Simulation summary

## NaAg2GaCl6 in R3
HSE06 hybrid DFT results
calculated band gap: 3.62 eV

## LuTeH in P-6m2
DFT-LDA results
volume: 16.9 Å³/atom

## Ba2HfPtO6 in Fm-3m
r2SCAN meta-GGA results
calculated band gap: 2.11 eV

## ordered Cd0.5Hg0.5Te in No. 115
PET-OMAD-S (machine-learned potential) results
volume: 34.4 Å³/atom

## Rh-Cu-Al compound Rh4CuAl5 in No. 187
optB86b-vdW results
volume: 14.1 Å³/atom

## La8AgAuAl2 in I4/mmm, +4.5% shear strain between [100] and [001]
DFT (PBEsol) results
lowest optical phonon at the zone centre (negative if imaginary): 35.88 cm⁻¹

## BeZn3S4 (beryllium zinc sulfide) in No. 215
DFT (PBEsol) results
remark: without LO-TO splitting
highest zone-center phonon: 507 cm-1

## Cs2SnBrCl3I2 in No. 42, +1% biaxial strain in the (100) plane
DD-RSH-CAM results
calculated smallest direct gap: 3.455 eV

## InAl3N2As2 in No. 156, +3.6% shear strain between [1-100] and [11-20]
r2SCAN meta-GGA results
density of states within about 0.2 eV of the Fermi level: 0.051 states/eV per atom
energy relative to the unstrained cell: 2.543 meV/atom
shear stress: 1.336 GPa

## Co-Cu-Pd compound Co9Cu2Pd in No. 71
r2SCAN meta-GGA results
magnetic moment: 1.46 μB/atom

## Mg2Zn3O5 in I-4m2, -3% biaxial strain in the (001) plane
HSE06 hybrid DFT results
calculated smallest direct gap: 3.092 eV
lab value: Zn0.6Mg0.4O (alloy, wurtzite, P63mc): optical gap 4.35 eV (film, 298 K, direct-gap plot, excitonic edge, barrier layer, optical transmittance)

## Sr-Ag-Bi compound SrAgBi in No. 109, at 1 GPa
DFT (PBEsol) results
volume: 29.7 Å³/atom
lab value: SrAgBi (P63/mmc) at ambient pressure: volume 29.10 Å³/atom (diffraction)